DFT results

* AuNdSb2 [P4/nmm, no. 129]: HSE06 hybrid DFT computed bandgap energy 0.00 eV
* As3Sc8SeTe3 [R-3m, no. 166], neutral tellurium self-interstitial (Te(i)), 30-atom supercell: HSE06 hybrid DFT N(E) within ~0.4 eV of EF 0.379 states/eV per atom
* Co2RuNiCu3 [Fmm2]: DFT (PBEsol) net spin moment 0.32 μB/atom
* Th4N2Bi2SO [C222]: r2SCAN meta-GGA electron effective mass 0.32 m₀
* tungsten digermanide (WGe2) [I4/mmm, no. 139], antimony on the tungsten site (SbW), 1 of 9 replaced: r2SCAN meta-GGA substitutional energy 4.23 eV
* AlSnTi2 [P4/mmm, no. 123], neutral vacancy on the aluminum sublattice (VAl), 32 atoms per supercell, pure elements as reference: HSE06 hybrid DFT (remark: doubtful: it includes the strain energy of another functional's geometry) formation energy 1.92 eV
* Ga5InP6 [P2, no. 3], neutral indium-on-gallium antisite (InGa) (site 2 of 3), 24 atoms per supercell, pure elements as reference: r2SCAN meta-GGA formation energy 0.44 eV
* MgSc2Sn [P4/mmm], Sb substituting for Sn, 1 in 8: r2SCAN meta-GGA N(E) within ~0.4 eV of EF 0.925 states/eV per atom
* ILaTl [P-3m1, no. 164], atomically thin sheet, 2 monolayers: SevenNet-0+D3(BJ) (machine-learned potential) energy of cleavage 0.25 J/m2
* SbY2 [P4/nmm, no. 129]: HSE06 hybrid DFT computed bandgap energy 0.00 eV
* rutile SnO2 [P42/mnm], (101) surface, 8.0 Å film: DFT (PBEsol) computed Eg (direct) 0.808 eV; vs experiment: bulk SnO2 (rutile, P42/mnm): band gap = 3.8 eV (powder, UV-vis-NIR diffuse reflectance)
* dimagnesium silicate (Mg2SiO4) [Cmc2_1, no. 36], cobalt on the magnesium site (CoMg) (6-fold site), 8.33% Co doping: DFT (PBEsol) total spin moment ms of the cell 3 μ_B, largest single-site spin moment (m_max) 2.448 μ_B